Computed values

CrB-type niobium monoboride by RPBE => sound velocity, longitudinal 8.33 km s⁻¹, transverse sound velocity v$_t$ 5.13 km s⁻¹, θ$_D$ 743 K; vs lab value: Debye temperature = 566 K (0 K)
rock-salt potassium fluoride by MS2 => sound velocity, longitudinal 4.78 km s⁻¹, transverse sound velocity v$_t$ 2.68 km s⁻¹, θ$_D$ 328 K; vs lab value: longitudinal speed of sound = 4.641 km/s (298 K), transverse speed of sound = 2.587 km/s (298 K), Debye temperature = 321.4 K (rock salt, single crystal, 298 K, from elastic constants, Hill average of room-temperature elastic constants, ultrasonic pulse)
NdAlGe in I41md by revTPSS => sound velocity, longitudinal 5.18 km s⁻¹, transverse sound velocity v$_t$ 3.14 km s⁻¹, θ$_D$ 369 K
B2 CdTm by revTPSS => sound velocity, longitudinal 3.40 km s⁻¹, transverse sound velocity v$_t$ 1.83 km s⁻¹, θ$_D$ 204 K
tetragonal zirconium silicon sulfide in P4/nmm by r2SCAN+D3 => sound velocity, longitudinal 7.40 km s⁻¹, transverse sound velocity v$_t$ 4.48 km s⁻¹, θ$_D$ 572 K
CdO in Fm-3m by optB88-vdW => sound velocity, longitudinal 5.00 km s⁻¹, transverse sound velocity v$_t$ 2.45 km s⁻¹, θ$_D$ 346 K; vs lab value: Debye temperature = 415 K (cubic)
layered perovskite Sr2RuO4 in I4/mmm by MS2 => sound velocity, longitudinal 6.43 km s⁻¹, transverse sound velocity v$_t$ 3.52 km s⁻¹, θ$_D$ 484 K; vs lab value: Debye temperature = 410 K (calorimetric, T^3 term of the specific heat)
pyrite-type platinum diarsenide by LAK => sound velocity, longitudinal 4.99 km s⁻¹, transverse sound velocity v$_t$ 3.03 km s⁻¹, θ$_D$ 372 K; vs lab value: Debye temperature = 325 K (approximate)
α-strontium by BLYP => sound velocity, longitudinal 2.72 km s⁻¹, transverse sound velocity v$_t$ 1.57 km s⁻¹, θ$_D$ 127 K; vs lab value: longitudinal speed of sound = 2780 m/s (α (Cu type, fcc)), transverse speed of sound = 1.45 km/s, Debye temperature = 147 K (compiled low-temperature limit)
Na2Ti2As2O in I4/mmm by r2SCAN+D3 => sound velocity, longitudinal 5.59 km s⁻¹, transverse sound velocity v$_t$ 3.20 km s⁻¹, θ$_D$ 397 K
δ-vanadium(III) nitride by BEEF-vdW => sound velocity, longitudinal 8.72 km s⁻¹, transverse sound velocity v$_t$ 4.87 km s⁻¹, θ$_D$ 777 K; vs lab value: Debye temperature = 420 K (calorimetric)
LuFe2O4 in R-3m by PBE+U => sound velocity, longitudinal 5.61 km s⁻¹, transverse sound velocity v$_t$ 2.78 km s⁻¹, θ$_D$ 397 K